DFT results

Experiment gives V2O3 (R-3c) an ordered moment of 1.2 μB (for V).
Task: estimate the AM05 result for karelianite (vanadium trioxide).
Answer: density of states within about 0.2 eV of the Fermi level 0.713 states/eV per atom, spin polarisation near the Fermi level 55.89 % and largest spin moment on one atom 1.154 μB

Task: estimate the SevenNet-l3i5 (machine-learned potential) result for Fe4Ir3Ni [I4/mmm] (remark: not the ground state; doubtful: it relaxed to a cell whose proportions differ from the given one's by over 8%).
Answer: volume 13.4 Å³ per atom

Q: What does r²SCAN give for the zirconium ruthenium germanide Zr2RuGe2 [#127]?
A: The elastic constant C33 is 243.4 GPa, the elastic constant C44 is 105.8 GPa, the Poisson's ratio (Hill average) is 0.298, the longitudinal speed of sound in a polycrystal is 5.745 km/s, the transverse speed of sound in a polycrystal is 3.083 km/s and the elastic Debye temperature is 395.0 K.

Task: estimate the GGA-PBEsol result for the cesium copper gold carbide Cs2CuAuC4 [#123].
Answer: bulk modulus 32 GPa

In experiments on MnGe (P213), the band gap is 0 eV (a metal, no gap).
Q: What does HSE give for manganese monogermanide [#221]?
A: The computed band gap is 0.00 eV.

Task: estimate the GGA-PBEsol result for Cs2SeCl2Br4 [#139].
Answer: computed smallest direct gap 2.126 eV

Task: estimate the GGA-PBEsol result for BaAu2BiSb [P21/m] (remark: doubtful).
Answer: density of states within about 0.2 eV of the Fermi level 0.350 states/eV per atom

Experimentally, unstrained RhSn2 (I4/mcm) has a volume of 19.37 Å³/atom (diffraction).
Task: estimate the MACE-MPA-0 (machine-learned potential) result for RhSn2 intermetallic [#140] ((110) biaxial strain, ε = +1%).
Answer: volume 20.4 Å³ per atom